Calculated properties

FeSeO4 (space group Cmcm) / DFT-HSE06 / calculated least direct gap 2.90 eV / density 4.29 g/cm³ / energy above competing phases 85 meV/atom
Mn3Ca2O8 (space group C2/m, #12) / DFT-r2SCAN / calculated band gap 2.11 eV
Ti3Sc2Si4 (021) surface (space group Pnma, #62) / DFT-r2SCAN / surface energy 1.87 J/m2
V3Zn2O8 (space group P63mc, #186) / DFT-HSE06 / calculated least direct gap 2.41 eV / density 4.97 g/cm³ / energy above competing phases 67 meV/atom
MoZnSr2O6 (space group P21/c, #14) / DD-r2SCANH with spin-orbit coupling / excess of the least direct gap over the band gap by DD-r2SCANH 0.19 eV
Sn3Zr5 (10-12) surface (space group P63/mcm, #193) / DFT-PBEsol / surface energy 1.67 J/m2
LiFe3Ni12 (space group P4/mmm), (113) surface / DFT-r2SCAN / surface energy 2.27 J/m2
Sc5MgCo4 (space group P4/mmm) / DFT-r2SCAN / density 4.68 g/cm³ / energy above competing phases 3 meV/atom / cohesive energy 4.33 eV/atom / states at Fermi level 0.37 per eV per atom
Pd4B (space group C2/c) / DFT-r2SCAN / shear modulus 38 GPa / Young's modulus 107 GPa
HgMgO2 (space group R-3m, #166) / AFQMC on the volume (with the RPA's size correction) / bulk modulus by AFQMC 92.2 GPa / volume by AFQMC 13.42 Å³ per atom / correction by AFQMC to the volume 0.7 %
Bi3LuO6 (space group R-3, #148) / GW (G0W0@r2SCAN) / calculated band gap 3.74 eV
SrBiO3 (space group P21/c) / DFT-HSE06 / volume 15.4 Å³/atom [experimental value: volume = 15.38 Å³/atom (diffraction)]
HfCa2O4 (space group Pbam, #55) / DFT-r2SCAN / calculated band gap 4.39 eV
NiV11O18 (space group P1) / r2SCAN+U (remark: the magnetic order is undecided) / magnetic moment 0.63 μB/atom
normal spinel Al2MgO4 / an optimally tuned hybrid / calculated band gap 8.98 eV
SrK6Br8 (100) surface (space group Fm-3m, #225) / DFT-r2SCAN / surface energy 0.15 J/m2
Pt3Co8 (space group C2/m, #12) / DFT-r2SCAN / bulk modulus 218 GPa
V5Ti (space group P-1, #2) / DFT-r2SCAN / density 5.99 g/cm³ / energy above competing phases 38 meV/atom / cohesive energy 4.64 eV/atom / states at Fermi level 1.01 per eV per atom
POClF2 (100) surface (space group Pnma, #62) / r2SCAN+rVV10 / surface energy 0.12 J/m2
Hf3Ba4O10 (space group I4/mmm, #139) / a learned potential, Reuss's bound at 300 K, on a structure that the potential relaxed and DFT didn't / Reuss bulk modulus at 300 K by a learned potential 143.1 GPa
Fe16Hf6Si7 (space group Fm-3m, #225) / DFT-r2SCAN / shear modulus 69 GPa / Young's modulus 182 GPa
Cd2GeO4 (space group Fd-3m) / DFT-HSE06 / calculated band gap 2.33 eV [experimental value: Cd2GeO4 (amorphous): optical gap = 3.4 eV]
CaLi4Sb2 (space group R-3m, #166) / DFT-HSE06 / calculated band gap 1.22 eV
AlMn3C (space group Pm-3m, #221) / DFT-r2SCAN / volume 12.4 Å³/atom